Calculated properties

| compound | space group | system | theory | average volume per atom [Å^3/atom] | experiment |
|---|---|---|---|---|---|
| rhombohedral CdK₄As₂ | R3̄m | P = 6 GPa | DFT-r2SCAN | 30.7 | CdK4As2 (R-3m) at ambient pressure: volume 38.42 Å³/atom (diffraction) |
| orthorhombic ordered Mg₀.₈Zn₀.₂O | Immm | P = 4 GPa | DFT-r2SCAN | 9.1 | - |
| GeSc2Te4 | R3m | - | r²SCAN+rVV10+SOC | 29.6 | - |
| monoclinic GaTa | P2₁/m | - | DFT-HSE06 | 16.2 | - |